Computed values

WSeTe, nanosheet | DFT (PBEsol) | a-axis lattice constant: 3.381 Å | ⟨d$_{NN}$⟩: 2.592 Å | thickness between the outermost atoms: 3.487 Å | average nearest-neighbor distance around W (CN = 6): 2.619 Å
CeLaTeI$_2$ [R3m] | PBE+D3(BJ) | magnetization M: 0.24 μB/atom
rhombohedral YOF [R-3m] | HSE06@PBE | calculated band gap E$_g$: 6.83 eV [experimental value: band gap = 7.2 eV (powder)]
Sc$_2$Nb$_2$AuAg [Cm], (010)-oriented surface, film thickness 4.5 Å | DFT (r2SCAN) | vacuum work function: 3.60 eV
PtHgPb$_4$ [I422], (100)-oriented surface, film thickness 11.3 Å | DFT (r2SCAN) (remark: doubtful: it includes the strain energy of another functional's geometry) | γ$_{surf}$: 0.36 J/m^2
SnPtTe$_4$ [P2/m], $\mathrm{Te_{Pt}}^{0}$ center, supercell size: 24 atoms | SCAN | electronic density of states near the Fermi level (within about 0.4 eV): 0.417 states/eV per atom
ordered InTe$_{0.5}$Se$_{0.5}$ [R3m], nanosheet, 1L | PBE+D3(BJ) | ⟨d$_{NN}$⟩: 2.747 Å | thickness between the outermost atoms: 5.484 Å | a-axis lattice constant: 4.157 Å
Ru [Fm$\bar{3}$m], (001)-oriented surface, film thickness 5.6 Å | DFT (PBEsol) | electronic density of states near the Fermi level (within about 0.2 eV): 1.681 states/eV per atom
Cu4Al3 [R-3m], Ge substituting for Al (next to 9 Al and 3 Cu), 8.33% Ge | DFT (r2SCAN) | electronic density of states near the Fermi level (within about 0.4 eV): 0.293 states/eV per atom
antiperovskite Ca3PbO [Pm-3m] | SevenNet-l3i5 (machine-learned potential) | formation energy: -1.56 eV atom⁻¹
L10 PtZn, (110)-oriented surface, film thickness 6.1 Å | DFT (PBE) | ⟨d$_{NN}$⟩: 2.656 Å | extent of the slab's atomic coordinates along the surface normal: 4.259 Å | smallest interatomic separation: 2.612 Å
3R-WS2 [R3m], sheet, 1 layer | DFT-LDA | ionization energy: 5.80 eV [experimental value: WS2 (R3m): ionisation energy = 5.74 eV (film, 1 layer)]